First-principles data

r2SCAN+rVV10 predicts that In2TaBr6 (space group P-1) has a total magnetic moment per atom of 0.00 μ_B/atom. r2SCAN+rVV10 gives MoNb2S6 (space group C2/m, no. 12) a wavelength of the reflectance dip of 420 nm and a dip reflectivity R_dip of 25 %. r2SCAN+rVV10 predicts that Sc2YSb (space group Cmcm, no. 63) has a maximum sphere-projected spin moment of 0.37 μB. r2SCAN+U+rVV10 predicts that CoYCsCl6 (space group C2, no. 5) has a μ0M of 0.12 T. r²SCAN predicts that AgNi6Y12 (space group Im-3, no. 204) has a normalized volume derivative of the magnetic moment, (V/M)(dM/dV) of 1.89 and an incompressibility K of 55.5 GPa. r2SCAN+rVV10 gives C13H10N2O3 (space group P-1, no. 2) a mean Bader effective charge QB of C of 0.36 e, a mean Bader effective charge QB of H of 0.15 e, a mean Bader effective charge QB of O of -1.18 e and a mean Bader effective charge QB of N of -1.30 e. r²SCAN gives AlCuNaF6 (space group P-31c, no. 163) a magnetic moment on the copper atom of 0.79 μB. r2SCAN+U gives CrNa2Cl4 (space group P2_1/c, no. 14) an electron effective mass m* of 4.00 mₑ. r²SCAN predicts that Ir5NiZr6 (space group Immm, no. 71) has an average volume of zirconium atoms by Bader partitioning of 12.9 Å3, an average volume of nickel atoms by Bader partitioning of 17.1 Å3 and an average volume of iridium atoms by Bader partitioning of 23.3 Å3. r²SCAN predicts that GaAu2Cu4 (space group Cmmm, no. 65) has a mean Bader effective charge QB of Cu of 0.13 e, a mean Bader effective charge QB of Au of -0.50 e and a mean Bader effective charge QB of Ga of 0.47 e. r²SCAN gives ZnAu3Sc2 (space group P-3m1, no. 164) an ε1 at 633 nm of -6.3 and an absorptive part ε2 of the complex permittivity for 633 nm light of 8.9. r2SCAN shifted to the HSE06 gap predicts that RbCuSb2Se4·H2O (space group Pnma, no. 62) has a calculated offset of the absorption onset above the band gap of 0.42 eV, a direct-transition absorption onset at α = 10 × 10⁴ cm⁻¹ of 2.10 eV, an absorption coefficient at 589 nm from direct transitions of 10 per μm and a η_max of an ideal 0.5 μm thick solar cell (direct transitions only) of 22.1 %. r2SCAN shifted to the HSE06 gap predicts that Sr3Rb3IO8 (space group R-3m, no. 166) has a static refractive index n(0) of 1.70, an electronic part of the relative permittivity (εel) of 2.88, a n(589 nm) of 1.73, a Δn(λ → ∞) of 0.014, a Δn at 589 nm of 0.015 and a direct-transition absorption onset at α = 1 × 10⁴ cm⁻¹ of 3.96 eV. r²SCAN gives Ag2SrSiSe2S2 (space group C2, no. 5) an elastic tensor component C44 of 17.3 GPa, an elastic tensor component C55 of 10.1 GPa, an elastic tensor component C66 of 20.2 GPa, an elastic tensor component C15 of 0.3 GPa, an elastic tensor component C25 of -2.4 GPa and an elastic tensor component C35 of 2.5 GPa. r²SCAN gives Eu2MnH6 (space group Fm-3m) a m*_DOS (electrons) of 9.3 mₑ, an effective density of states in the conduction band at room temperature of 7.2e+20 cm^-3, an energy separation to the next conduction band of the same spin of 0.69 eV, an effective mass of a hole (m*h) of 31 mₑ, a hole density-of-states effective mass of 42 mₑ and an effective density of states in the valence band at room temperature of 6.8e+21 cm^-3. r²SCAN gives CaAuAl2 (space group Cmcm) a N(EF) including spin-orbit coupling of 0.31 per eV per atom. r²SCAN predicts that Y4ScMg3 (space group P4/mmm) has a maximum ρλ over the transport axes of 60.2 ×10⁻¹⁶ Ω m². r2SCAN+rVV10 predicts that MnTe (space group F-43m) has an E_form of -0.54 eV atom⁻¹. Measurements on MnTe (P63/mmc) find a formation enthalpy of -109 kJ/mol (at 298 K, from electromotive forces at 300–450 K). r²SCAN predicts that In2ZnSc (space group Cmcm, no. 63) has an imaginary dielectric function ε2 (interband only) at 0.5 eV of 48, an imaginary dielectric function ε2 (interband only) at 0.75 eV of 42, an imaginary dielectric function ε2 (interband only) at 1 eV of 45, an imaginary dielectric function ε2 (interband only) at 1.25 eV of 51, an imaginary dielectric function ε2 (interband only) at 1.5 eV of 40 and an imaginary dielectric function ε2 (interband only) at 2 eV of 30. r²SCAN gives InPtTi (space group P-62m, no. 189) a V/N of 17.6 Å^3/atom. r2SCAN+rVV10 gives TiP2S6 (space group Fdd2, no. 43) a B/G ratio of 2.32, a longitudinal wave speed cL of 3.29 km s⁻¹, a transverse sound velocity of 1.72 km s⁻¹, an average speed of sound of 1.93 km s⁻¹, a Debye temperature TD of 197 K and a minimum phonon thermal conductivity of 0.44 W/(m K). r2SCAN+U predicts that Mn2InGaO6 (space group R3) has a modulus of rigidity of 78.0 GPa, a Young's modulus (Y) of 206 GPa, a Poisson's ratio ν of 0.32, a mass density of 6.04 g/cm³, an incompressibility K of 188 GPa and a universal anisotropy index A^U of 0.27. r²SCAN predicts that CaZr3N4 (space group P63/mmc) has a ħω_p of 4.37 eV, a √⟨v_F²⟩ of 6.46 ×10⁵ m/s, a ρ0 × λ of 17.3 ×10⁻¹⁶ Ω m², a lowest free-carrier plasma energy of 3.42 eV, a maximum plasma energy ħω_p of 4.78 eV and an electrical resistivity times electron mean free path (ρ·λ) for transport along the best axis of 14.6 ×10⁻¹⁶ Ω m². r²SCAN predicts that AgBa (space group Cmcm, no. 63) has a V/N of 36.4 Å^3/atom. As measured, AgBa (Pnma) has a volume of 35.86 Å³/atom (diffraction). r2SCAN+rVV10 gives LaRb2CsBr6 (space group P2_1/c, no. 14) a m*_DOS (electrons) of 34 mₑ, an effective density of states in the conduction band at room temperature of 5.1e+21 cm^-3, a gap to the next-higher conduction band of 0.00 eV, an effective mass of a hole (m*h) of 10 mₑ, a hole density-of-states effective mass of 13 mₑ and an effective density of states in the valence band at room temperature of 1.2e+21 cm^-3. r²SCAN gives In2Ag2Ba (space group I4/mmm, no. 139) an average volume of barium atoms by Bader partitioning of 28.6 Å3, an average volume of silver atoms by Bader partitioning of 26.8 Å3 and an average volume of indium atoms by Bader partitioning of 26.4 Å3. r2SCAN+rVV10 gives Rb2SiTe3 (space group C2/m, no. 12) a V/N of 40.2 Å^3/atom. r²SCAN gives Co5Mn2SiB2 (space group P4/mbm, no. 127) a Mn 3d PDOS per atom integrated over occupied states of 5.6, an occupied Mn 3d band center relative to the Fermi level of -2.40 eV, a Co 3d PDOS per atom integrated over occupied states of 7.9, an occupied Co 3d band center relative to the Fermi level of -2.08 eV, a Si 3p PDOS per atom integrated over occupied states of 3.0 and an occupied Si 3p band center relative to the Fermi level of -4.72 eV. r²SCAN predicts that Al2AuMg8 (space group Immm, no. 71) has a compression modulus of 50 GPa. r2SCAN+rVV10 gives CrInTe2 (space group R3m, no. 160) a total magnetic moment per atom of 0.00 μ_B/atom. HSE predicts that VCdCs2Br6 (space group Fm-3m, no. 225) has a largest sphere-integrated V moment magnitude of 2.61 μB. r²SCAN gives AgNi2Se3 (space group P-3m1) a spectral reflectance R(λ) at 450 nm of 50 %, a spectral reflectance R(λ) at 550 nm of 52 %, a spectral reflectance R(λ) at 633 nm of 54 % and a spectral reflectance R(λ) at 650 nm of 55 %.